DFT results

Nb$_4$TaW$_5$ (P4/mmm) / PBEsol / volume: 16.5 Å³/atom
Y4N2STeSe (P-1), P-1 order with 60% unlike pairs / PBEsol / volume: 22.4 Å³/atom
Cd$_3$Se$_3$TeZn (Pm) / r2SCAN / volume: 28.7 Å³/atom
Cs$_2$HgK$_2$Sb$_2$ (R-3m) / PBEsol / volume: 48.6 Å³/atom
AgAl$_2$Au$_4$Cu (R-3m) / r2SCAN / volume: 15.9 Å³/atom
Co$_2$Ta (I4/mmm) / HSE06 / volume: 13.7 Å³/atom; vs measured: Co2Ta (Fd-3m): volume = 12.59 Å³/atom (diffraction)
ClF$_3$Ge (Cmc2$_1$), under an applied pressure of 3 GPa / HSE06+D3 / volume: 16.2 Å³/atom
YCo2NiGa4 (R-3m) / MACE-MPA-0 (machine-learned potential) / volume: 15.2 Å³/atom
CdMn$_3$Se$_2$Te$_2$ (R3m), under an applied pressure of 2 GPa / PET-OMat-S (machine-learned potential) (remark: not the ground state) / volume: 28.5 Å³/atom
Al$_3$ErPt$_4$Sr$_2$ (P-4m2) / PBEsol / volume: 20.8 Å³/atom
Ti2Ta2Cr2C3 (C2/m) / PBEsol / volume: 11.8 Å³/atom
Ag2AuSb4 (C2/m), -0.5% biaxial strain in the (001) plane / PBEsol / volume: 24.1 Å³/atom
Rh$_4$Sc$_3$Zn (R-3m) / PET-OMat-S (machine-learned potential) / volume: 16.0 Å³/atom
OSn$_3$ (P4/mmm) / PET-MAD-S 1.6 (machine-learned potential) / volume: 23.1 Å³/atom
Au$_3$Si (Pm-3m) / r2SCAN / volume: 17.1 Å³/atom
FeGe$_2$Ti$_2$ (P4/mbm) / SevenNet-0 (machine-learned potential) / volume: 14.8 Å³/atom
tellurium dioxide (TeO$_2$) (Ima2) / PET-MAD-S 1.6 (machine-learned potential) / volume: 16.7 Å³/atom; vs measured: TeO2 (P41212): volume = 14.66 Å³/atom (diffraction)
Cs3KF4 (R3m) / PBEsol / volume: 25.2 Å³/atom
C$_2$H$_6$N$_4$Se$_2$ (P2$_1$/c), under an applied pressure of 3 GPa / BEEF-vdW / volume: 10.7 Å³/atom
GeNi$_4$Si$_3$Zr$_3$ (Imm2), under biaxial strain of -2% in the (001) plane / r2SCAN / volume: 14.0 Å³/atom
WFe2AuN (P4/mmm) / LAK (remark: not the ground state) / volume: 13.3 Å³/atom
AuZn$_5$ (P2$_1$/m), under biaxial strain of -0.75% in the (010) plane / r2SCAN / volume: 14.8 Å³/atom
BaGa2P2O7 (R32) / PBEsol (remark: doubtful: the cell's symmetry or starting geometry may have kept it from a lower structure) / volume: 16.8 Å³/atom
Bi$_3$CsK (Fmmm) / PBEsol / volume: 42.8 Å³/atom